DFT results

* monoclinic CuGe2P3 (#9), (010) face, 11.3 Å slab: WC (remark: doubtful: it includes the strain energy of another functional's geometry) surface energy per unit area 0.88 J/m2
* La2Ru3RhGe4 (P-4m2): HSE06 density of electronic states g(E) within roughly 0.4 eV on either side of the Fermi level 0.334 states/eV per atom
* tetragonal RuPtNi2Al2 (#99), (110) face, 7.9 Å slab: r2SCAN+rVV10 surface energy per unit area 2.23 J/m2
* tetragonal CeIr2Sn2 (#129), (100) face, 4.4 Å slab: HISS density of electronic states g(E) within roughly 0.2 eV on either side of the Fermi level 0.461 states/eV per atom, spin polarisation near the Fermi level 5.69 %, largest local spin magnetic moment μ_spin 0.978 μB
* tetragonal Mn2FeCoAl2 (#99): PBEsol mass per unit volume 6.792 g cm⁻³, average distance from each atom to its closest neighbor 2.400 Å, average bond length from Fe to its 8 closest atoms 2.449 Å, average bond length from Co to its 8 closest atoms 2.425 Å
* tetragonal YPtZnAl2 (#107): PET-MAD-S 1.6 (machine-learned potential) volume per atom 18.4 A^3/atom
* monoclinic Ga4Al2AsSb5 (#5), (100) face, 6.4 Å slab: r2SCAN CBM depth below vacuum 4.69 eV
* CdAt2 (R-3m), sheet, 2 layers: HSE06+D3 cleaving energy 0.15 J/m2
* hexagonal MnCu4In (#186), neutral Cu-on-Mn antisite (Cu_Mn), 36-atom simulation cell: r2SCAN density of electronic states g(E) within roughly 0.4 eV on either side of the Fermi level 0.320 states/eV per atom, spin polarisation near the Fermi level 4.00 %, total magnetization of the cell 20.73 μB, largest local spin magnetic moment μ_spin 4.272 μB
* trigonal TiNb3C2P2 (#156): PBEsol (remark: without LO-TO splitting) maximum zone-center phonon frequency (no LO-TO splitting) 637 cm^-1
* tetragonal Ir2PdSi2 (#127), (100) face, 10.5 Å slab: r2SCAN average distance from each atom to its closest neighbor 2.436 Å, height difference between the highest and lowest nuclei in the film 8.980 Å, minimum interatomic distance 2.389 Å
* orthorhombic AgSbSe (#62), (010) face, 4.3 Å slab: LDA VBM depth below vacuum 5.12 eV
* Zr4FeAg, (110) film, about 9 Å thick, with Ti for the outermost Zr: PBEsol density of electronic states g(E) within roughly 0.2 eV on either side of the Fermi level 1.114 states/eV per atom
* zincblende BePo (#216), neutral Be-site vacancy (V_Be), 32-atom simulation cell: r2SCAN+D3(BJ)-ATM calculated maximum gap around the Fermi energy 1.828 eV, calculated electronic gap between occupied and empty levels 0.000 eV
* Mg2Pb5Se7 (P-1), neutral Mg interstitial, 28-atom cell, from the pure elements: optB88-vdW (remark: doubtful: it includes the strain energy of another functional's geometry) defect formation enthalpy ΔH_f 1.00 eV
* monoclinic Sc6O5 (#12): r2SCAN lattice parameter a 5.472 Å, b 9.442 Å, lattice parameter c 5.462 Å
* tetragonal TiTa2W5 (#139), Sc dopant on a Ti site (Sc_Ti), substituted fraction x = 1/4: r2SCAN lattice parameter a 6.400 Å, lattice parameter c 6.413 Å, ⟨d_NN⟩ (dopant site, 8-fold coordination) 2.810 Å, change in average atomic volume 0.674 %
* TiTa3Nb2C3 (P3m1), neutral Ti vacancy, 36-atom cell: HSE06 density of electronic states g(E) within roughly 0.4 eV on either side of the Fermi level 0.302 states/eV per atom
* MgWRh6 (P4/mmm), Mo substituting for W, 1 in 4: r2SCAN+SOC density of electronic states g(E) within roughly 0.4 eV on either side of the Fermi level 0.800 states/eV per atom
* orthorhombic SrZrCu10 (#47), Pd dopant on a Cu site (Pd_Cu) (site 2 of 5), substituted fraction x = 1/20: r2SCAN lattice parameter a 4.024 Å, b 4.999 Å, lattice parameter c 8.802 Å, ⟨d_NN⟩ (dopant site, 8-fold coordination) 2.645 Å, change in average atomic volume 0.861 %
* orthorhombic CsPb2Cl5 (#71), (100) face, 8.7 Å slab: PBEsol calculated bandgap energy 3.28 eV; vs measured: bulk CsPb2Cl5 (I4/mcm): optical gap 4.46 eV (powder, diffuse reflectance onset)
* CrB-type YSi (#63), (001) face, 5.7 Å slab: r2SCAN density of electronic states g(E) within roughly 0.2 eV on either side of the Fermi level 1.112 states/eV per atom
* triclinic Cd3ZnS3Te (#1): MS0 calculated maximum gap around the Fermi energy 0.938 eV, calculated electronic gap between occupied and empty levels 0.938 eV
* Al5P2AsSb2 (R3m): HSE06 calculated bandgap energy 0.97 eV